Simulation summary

* Ag7Pb (space group Fm-3m, No. 225): r2SCAN (remark: doubtful: the k-mesh, or the interpolation on it, may be too coarse) electronic density of states near the Fermi level (within about 0.2 eV) 0.269 states/eV per atom
* ScTiSnN (space group P-3m1, No. 164): HSE06 formation energy per atom -1.24 eV atom⁻¹
* Sn2Ta2O7 (space group C2/m, No. 12), +1% (001) biaxial strain: PBEsol volume 13.8 A^3/atom; vs experiment: unstrained Sn2Ta2O7 (Fd-3m): volume = 13.08 Å³/atom (diffraction)
* SrGeF6 (space group R-3m, No. 166): PET-MAD-S 1.6 (machine-learned potential) lowest Γ-point phonon frequency excluding acoustic modes (imaginary reported as negative) -63.24 1/cm
* In3N2Sb (space group P31m), +2% uniaxial strain along [0001]: SCAN electronic density of states near the Fermi level (within about 0.4 eV) 0.215 states/eV per atom
* C8H8Br4 (space group P21/c, No. 14), at p = 1.5 GPa: HSE06+D3(BJ) theoretical lowest direct bandgap 4.546 eV, hole effective mass (harmonic mean over directions) 1.287 m_0
* Co2CuAl (space group P4/mmm), on the lattice of Ru2CuAl: r2SCAN electronic density of states near the Fermi level (within about 0.2 eV) 0.550 states/eV per atom, mean Fermi velocity ⟨v_F⟩ 3.673 10⁵ m/s, spin polarisation of the electronic states near the Fermi level -31.41 %, maximum local spin moment 1.527 Bohr magnetons
* Nb2N (space group P42/mnm, No. 136): r2SCAN volume 13.7 A^3/atom
* NaLaRuH6 (space group F-43m, No. 216): DD-RSH-CAM theoretical electronic band gap 4.60 eV
* Au2In3Sb2 (space group Fmm2, No. 42): PBEsol unit-cell edge length a 4.459 Å, lattice parameter b 4.943 Å, unit-cell parameter c 29.01 Å, ρ_calc 10.20 g/cm³, average nearest-neighbor distance 2.926 Å, d_min(Au–first shell) 2.857 Å
* Sn2CdTe3 (space group C2/c, No. 15), keeping the Sn2GeTe3 lattice: PBEsol theoretical electronic band gap 0.00 eV
* NbMo2O8 (space group C2/m, No. 12): MACE-MPA-0 (machine-learned potential) G_VRH 22.79 GPa, Hill-averaged Young's modulus 55.63 GPa, VRH Poisson's ratio 0.220, longitudinal wave speed c_L in a polycrystal 4.116 km s⁻¹, v_t (polycrystal) 2.465 km s⁻¹, elastic Debye temperature θ_D 318.2 K
* beta-Co: r2SCAN electronic density of states near the Fermi level (within about 0.2 eV) 0.650 states/eV per atom, mean Fermi velocity ⟨v_F⟩ 5.370 10⁵ m/s, spin polarisation of the electronic states near the Fermi level -61.32 %, G_VRH 109.4 GPa, Hill-averaged Young's modulus 280.4 GPa, elastic stiffness constant C11 289.7 GPa; vs experiment: Young's modulus = 199.7 GPa (β (fcc), 298 K), C11 = 225 GPa (298 K); Co (ε, hcp, P63/mmc): shear modulus = 77.3 GPa
* Ru2Co3Ni2 (space group R3m, No. 160): r2SCAN (remark: not the ground state) volume 11.8 A^3/atom
* CaYCo2Si (space group Imm2), on the lattice of CaYCo2Ga: PBEsol electronic density of states near the Fermi level (within about 0.2 eV) 0.923 states/eV per atom, G_VRH 34.84 GPa, Hill-averaged Young's modulus 90.46 GPa, VRH Poisson's ratio 0.298, longitudinal wave speed c_L in a polycrystal 4.860 km s⁻¹, v_t (polycrystal) 2.605 km s⁻¹
* Sc2GeO5 (space group C2/c, No. 15), uniaxial strain ∥ [010]: -1%: PBEsol theoretical electronic band gap 4.25 eV